Crystal & Space group & System & experimental value & Method & Remark & Result \\
\hline
LaY4Cd & P4/mmm & - & - & HSEsol+SOC & - & average volume per atom 31.0 Å^3/atom \\
CsH2N & Cm & - & - & DD-PBE0 & - & calculated electronic band gap 4.90 eV \\
BaCu$_{2}$O$_{4}$ & I4$_{1}$/a, no. 88 & - & - & r²SCAN+D3(BJ) & doubtful & orientationally averaged effective hole mass (harmonic average) 4.081 m_0 \\
HfZr$_{2}$GeO$_{8}$ & Cmm2, no. 35 & - & - & PBEsol & without LO-TO splitting & highest-frequency Γ mode without LO–TO splitting 783 1/cm \\
theta-alumina & - & at 1.5 GPa & Al2O3 (C2/m) at ambient pressure: volume 9.37 Å³/atom (diffraction) & PBEsol & - & average volume per atom 9.4 Å^3/atom \\
rocksalt barium telluride & Fm$\bar{3}$m, no. 225 & - & bulk modulus 29.4 GPa (high-pressure x-ray diffraction) & r2SCAN & - & bulk modulus B 31 GPa \\
K$_{2}$YBiSe$_{2}$S$_{2}$ & P2/m, no. 10 & - & - & LDA & - & average volume per atom 26.3 Å^3/atom \\
Mg$_{3}$Hg$_{2}$Se$_{3}$Te$_{2}$ & Cm, no. 8 & - & - & PBEsol & - & calculated smallest direct gap 0.391 eV \\
HfTiSi & Fmmm, no. 69 & - & - & LDA & - & density of electronic states g(E) within roughly 0.2 eV on either side of the Fermi level 0.521 states/eV per atom \\
Hf2SnSSe5 & P3m1 & +0.8% uniaxial strain along [11-20] & - & rVV10 & - & calculated electronic band gap 0.38 eV \\
Cs$_{2}$HgGeSe$_{4}$ & I$\bar{4}$2m, no. 121 & -3.6% uniaxial strain along [110] & - & LDA & - & calculated electronic band gap 1.26 eV \\
RuTaCN & Amm2, no. 38 & - & - & HSE06 & - & calculated electronic band gap 0.00 eV \\
InAsSb2Se2Te4 & Pm & - & - & BEEF-vdW & - & heat of formation -0.14 eV/atom \\
WMoSSe$_{3}$ & P3m1, no. 156 & - & - & HSE06+D3(BJ) & - & calculated smallest direct gap 1.526 eV \\
InMnVCl$_{6}$ & P312, no. 149 & - & - & LDA & doubtful: it relaxed to a cell whose proportions differ from the given one's by over 8% & density of electronic states g(E) within roughly 0.2 eV on either side of the Fermi level 0.559 states/eV per atom; spin polarization ratio near the Fermi energy 99.99 %; maximum spin magnetic moment on a single atom 4.289 Bohr magnetons \\
SrBiAsO$_{6}$ & P312, no. 149 & - & - & LAK & - & average volume per atom 14.5 Å^3/atom \\
SnSiGe$_{2}$ & P3m1, no. 156 & - & - & r2SCAN & without LO-TO splitting & highest-frequency Γ mode without LO–TO splitting 389 1/cm \\
lithium azide (LiN$_{3}$) & R$\bar{3}$m, no. 166 & - & - & r2SCAN & - & m$_{e}$* 1.60 m_0 \\
Ca$_{2}$SnF$_{8}$ & C2/m, no. 12 & +1.5% shear strain between [010] and [001] & - & HSE06 & - & calculated electronic band gap 7.08 eV \\
CaMg2As2 & P-3m1 & - & a = 4.34, c = 7.13 Å (Al2CaSi2 type, X-ray diffraction), density 3.4 g/cm³ (Al2CaSi2 type, X-ray density) & r2SCAN & - & unit cell dimension a 4.345 Å; unit cell dimension c 7.122 Å; density ρ 3.401 g cm⁻³; mean distance to the closest neighbouring atom 2.728 Å; average nearest-neighbor distance around Ca (CN = 6) 3.082 Å \\
HfVAl & P4/nmm, no. 129 & - & - & PBEsol & - & density of electronic states g(E) within roughly 0.2 eV on either side of the Fermi level 0.882 states/eV per atom; direction-averaged ω$_{p}$ 4.276 eV; bare in-plane plasma frequency ω$_{p}$,ab 4.593 eV; unscreened plasma frequency along c 3.558 eV; direction-averaged ρλ 10.43 10⁻¹⁶ Ω m²; basal-plane ρλ 8.838 10⁻¹⁶ Ω m² \\
fluorite-type platinum dialuminide & Fm$\bar{3}$m, no. 225 & -2.4% uniaxial strain along [001] & - & PET-OMAD-S (machine-learned potential) & - & strain energy 3.260 meV/atom; uniaxial normal stress (compression negative) -2.574 GPa \\
CdIn$_{2}$SnN$_{4}$ & I$\bar{4}$2m, no. 121 & on the lattice of CdIn2GeN4 & - & HSE06 & - & calculated electronic band gap 0.79 eV \\
LiCdGaTe$_{3}$ & Cm, no. 8 & - & - & PBEsol & - & transverse acoustic velocity v$_{T}$ in polycrystalline form 1.551 km s⁻¹; Debye temperature Θ$_{D}$ from the average sound velocity 165.2 K \\
In$_{2}$GaAlSb$_{3}$As & P1, no. 1 & - & - & PBEsol & - & VRH shear modulus G 26.10 GPa; Hill Young's modulus E$_{H}$ 66.70 GPa; highest Gamma-point phonon wavenumber of the calculated cell 324.7 1/cm; enthalpy of mixing ΔH$_{mix}$ from the Cm end members In$_{3}$AlSb$_{3}$As and Ga$_{3}$AlSb$_{3}$As 1.532 meV/atom; Poisson's ratio ν$_{H}$ in the Hill approximation 0.278; H$_{V}$ (empirical estimate) 3.940 GPa \\
KPbTlBr$_{6}$ & P312, no. 149 & - & - & r²SCAN+rVV10 & - & m$_{e}$* 0.79 m_0 \\
CuHg$_{2}$InSe$_{4}$ & Cm, no. 8 & - & - & r2SCAN & - & bulk modulus B 52 GPa \\
Rb2Mg2PSb & P4mm & - & - & MGGAC & - & orientationally averaged effective hole mass (harmonic average) 0.654 m_0 \\
InZrCu$_{4}$ & F$\bar{4}$3m, no. 216 & - & - & WC & - & minimum optical phonon frequency ω$_{min}$ at the Γ point (imaginary modes negative) 108.0 1/cm \\
LuWO$_{4}$ & P2/c, no. 13 & at 5 GPa & - & HSE06 & - & average volume per atom 11.5 Å^3/atom \\
YPdP & P6$_{3}$/mmc, no. 194 & - & - & vdW-DF3-opt2 & - & calculated electronic band gap 0.00 eV \\
Ba3Sr5Sn16 & Pm & - & - & r2SCAN & - & transverse acoustic velocity v$_{T}$ in polycrystalline form 1.530 km s⁻¹; Debye temperature Θ$_{D}$ from the average sound velocity 154.6 K \\